Calculated properties

When HfZrO4 (Pc) (biaxial ε∥ = -1%, (001) plane) is calculated with DFT-HSE06, the computed smallest direct gap is 5.885 eV.
When Ca2SeS2 (C2/m) is calculated with DFT-PBEsol, the computed smallest direct gap is 0.908 eV.
When CdZn3S2Se2 (P3m1) is calculated with HSEsol, the computed smallest direct gap is 2.264 eV.
We ran GW (G0W0@r2SCAN) on NaIrSe2 (R3m) and found that its computed smallest direct gap is 1.473 eV.
When orthorhombic Bi2SiO5 (Cmc2_1) (+3.6% shear, axes [001] and [010]) is calculated with DD-RSH-CAM+SOC, the computed smallest direct gap is 4.668 eV.
We ran DFT-HSE06 on MgZnS2 (P3m1) (uniaxial strain ∥ [1-100]: +2%) and found that its computed smallest direct gap is 3.570 eV.
We ran DD-PBE0 on SnMgSe2 (P6_3mc) (uniaxial strain ∥ [1-100]: -0.8%) and found that its computed smallest direct gap is 2.134 eV.
When Mg4SSe3 (Pm-3m) (-1.6% uniaxial strain along [110]) is calculated with DSH, the computed smallest direct gap is 3.020 eV.
We ran DFT-HSE06 on HgZnSeTe (R3m) and found that its computed smallest direct gap is 0.580 eV and its hole mass (harmonic mean over directions) is 0.129 m_e.
When AlGaTe3 (Cc) ((100) plane strained biaxially by +2%, remaining dimensions unchanged) is calculated with DFT-HSE06, the computed smallest direct gap is 1.381 eV, the energy relative to the unstrained cell is 4.295 meV/atom and the mean in-plane stress, positive in tension is 0.992 GPa.
When LaSc2In2N5 (Imm2) is calculated with HISS+SOC, the computed smallest direct gap is 2.329 eV.
We ran DD-r2SCANH on CsRbAu2O4 (Amm2) (at 3 GPa) and found that its computed smallest direct gap is 5.097 eV.
We ran DFT-HSE06 on Cd2HgS2Se (Imm2) and found that its computed smallest direct gap is 1.207 eV.
We ran r2SCAN+SOC on Pt2Ge2TeS (P21) (at 5 GPa) and found that its computed smallest direct gap is 0.884 eV.
When BaMgGeSe4 (P4/nbm) is calculated with DFT-HSE06, the computed smallest direct gap is 2.755 eV.
We ran DFT-HSE06 on NaTe (C2/m) and found that its computed smallest direct gap is 1.353 eV.
We ran DFT (LDA) on Sr2Sc2O5 (C2/m) (at 5 GPa) and found that its computed smallest direct gap is 3.363 eV.
When CuZnScSe3 (Cm) (lattice parameters set to CuZnGaSe3 values) is calculated with HISS, the computed smallest direct gap is 2.507 eV.
We ran MN12-SX on KN3 (R-3m) and found that its computed smallest direct gap is 4.739 eV.
We ran DFT-PBEsol on Mg2Zn3STe4 (R3m) (biaxial ε∥ = +1.5%, (11-20) plane) and found that its computed smallest direct gap is 0.999 eV.
When K3MgZnBiO6 (C2) is calculated with rev-vdW-DF2, the computed smallest direct gap is 1.823 eV.
We ran DFT-HSE06 on RbSiH2 (C2) (biaxial ε∥ = -1%, (100) plane) and found that its computed smallest direct gap is 3.043 eV.
We ran GLLB-SC on 3C-SiC ((111) plane strained biaxially by +1%, remaining dimensions unchanged) and found that its computed smallest direct gap is 5.508 eV. As measured, unstrained SiC (cubic, F-43m) has a smallest direct gap of 6.0 eV (300 K).
When MgGeAs2O8 (C2/m) is calculated with DFT-HSE06, the computed smallest direct gap is 3.982 eV.
We ran GLLB-SC on InAl3N4 (P3m1) (+3% uniaxial strain along [0001], other dimensions held) and found that its computed smallest direct gap is 2.282 eV.
When WO2Cl2 (Pmc2_1) is calculated with DFT-HSE06, the computed smallest direct gap is 3.273 eV. Experimentally, WO2Cl2 (Cc) has a band gap of 2.8 eV (UV-vis diffuse reflectance).
When MgCd3Te3Se (R3m) is calculated with PBEsol0, the computed smallest direct gap is 2.322 eV.
We ran DFT-HSE06 on Mg4SSeTe2 (R3m) and found that its computed smallest direct gap is 2.431 eV.
We ran DFT-PBEsol on GeSi5 (C2/m) (lattice parameters set to SnSi5 values) and found that its computed smallest direct gap is 0.608 eV.
When InAl3Se4 (P6_3mc) (at 4.5 GPa) is calculated with HSE06+D3(BJ), the computed smallest direct gap is 2.738 eV.
We ran DFT-HSE06 on In5P2Sb3 (I-4m2) and found that its computed smallest direct gap is 0.335 eV.
When BeZn2O3 (Imm2) is calculated with DFT-HSE06, the computed smallest direct gap is 3.560 eV.